DFT results

Calculations on Sb<sub>2</sub>O<sub>3</sub> (antimony(III) oxide) in P-3m1, trigonal with DFT-HSE06 yield a theoretical least direct gap of 3.82 eV and a theoretical band gap with spin-orbit coupling of 3.64 eV. Experiment gives Sb2O3 (Pccn) a band gap of 3.32 eV (powder, UV-Vis diffuse reflectance). Experiment gives Sb2O3 (phase not stated) a band gap of 4.2 eV.
With DFT-HSE06, we obtain for Cs<sub>6</sub>Cu<sub>12</sub>ScTi<sub>2</sub>Mo<sub>2</sub>ReTe<sub>8</sub>Se<sub>12</sub>S<sub>4</sub> in Pm, monoclinic a theoretical least direct gap of 0.58 eV and a theoretical band gap with spin-orbit coupling of 0.48 eV.